We ran HSE06 on CaZnGe2N4 (I-4, No. 82) and found that its mean atomic volume is 12.5 Å^3/atom. We ran vdW-DF-C09 on VSnS2Se2 (P2/m, No. 10) and found that its mean atomic volume is 21.4 Å^3/atom. When SnV2S6 (C2/m, No. 12) is calculated with r2SCAN+D3(BJ), the mean atomic volume is 19.7 Å^3/atom. When half-Heusler TiPtGe is calculated with LDA, the mean atomic volume is 17.0 Å^3/atom. When ThCuAsO (P4/nmm, No. 129) is calculated with PBEsol, the mean atomic volume is 16.1 Å^3/atom. We ran r2SCAN on InAu3Sn3 (R-3) and found that its mean atomic volume is 25.0 Å^3/atom. In experiments on NiFe (P4/mmm), the volume is 11.49 Å³/atom (diffraction). When L10 NiFe (P4/mmm) is calculated with PBEsol, the mean atomic volume is 10.8 Å^3/atom. When Ga8N2AsP3Sb2 (C2) is calculated with HSE06, the mean atomic volume is 19.5 Å^3/atom. We ran r2SCAN on BaZn2Al5 (Immm, No. 71) and found that its mean atomic volume is 20.0 Å^3/atom. Measurements on TiSi2 (Fddd) find a volume of 14.14 Å³/atom (diffraction). We ran PET-OMat-S (machine-learned potential) on titanium disilicide (P21/m, No. 11) and found that its mean atomic volume is 14.4 Å^3/atom. We ran HSE06+D3(BJ) on Ca2HFCl2 (P-4m2) and found that its mean atomic volume is 16.3 Å^3/atom. When ThCr2Si2-type LaCo2P2 (I4/mmm) is calculated with SevenNet-0 (machine-learned potential), the mean atomic volume is 16.0 Å^3/atom. We ran r2SCAN on Cu2Ga2Te3S (C2, No. 5) and found that its mean atomic volume is 24.9 Å^3/atom. We ran PET-OMat-S (machine-learned potential) on Yb5Si3 (P63/mcm, No. 193) and found that its mean atomic volume is 23.1 Å^3/atom. In the lab, DyTaO4 (P2/c) shows a volume of 12.36 Å³/atom (diffraction). We ran PBEsol on M'-type dysprosium tantalate (remark: not the ground state) and found that its mean atomic volume is 12.2 Å^3/atom. When BaPb3SeS3 (I4/mmm, No. 139) is calculated with r2SCAN, the mean atomic volume is 29.1 Å^3/atom. We ran HSE06+D3 on Hf3S4SeTe (Cm, No. 8) and found that its mean atomic volume is 24.9 Å^3/atom. When CoNiB2 (C2/m, No. 12) is calculated with r2SCAN, the mean atomic volume is 7.8 Å^3/atom. When B2 RhAl (Pm-3m) is calculated with PBEsol, the mean atomic volume is 13.1 Å^3/atom. We ran r2SCAN on Rb2TeSe2 (Cmc21, No. 36) and found that its mean atomic volume is 35.9 Å^3/atom. We ran r2SCAN on RuPdAl2 (Cmmm, No. 65) and found that its mean atomic volume is 13.7 Å^3/atom. When MnPt2Pd6 (C2/m) is calculated with r2SCAN (remark: not the ground state), the mean atomic volume is 14.9 Å^3/atom. We ran r2SCAN on ScCoP (Pnma, No. 62) and found that its mean atomic volume is 13.5 Å^3/atom. When ordered Mg0.5Hg0.5O (R-3m, No. 166) is calculated with revPBE0, the mean atomic volume is 13.7 Å^3/atom.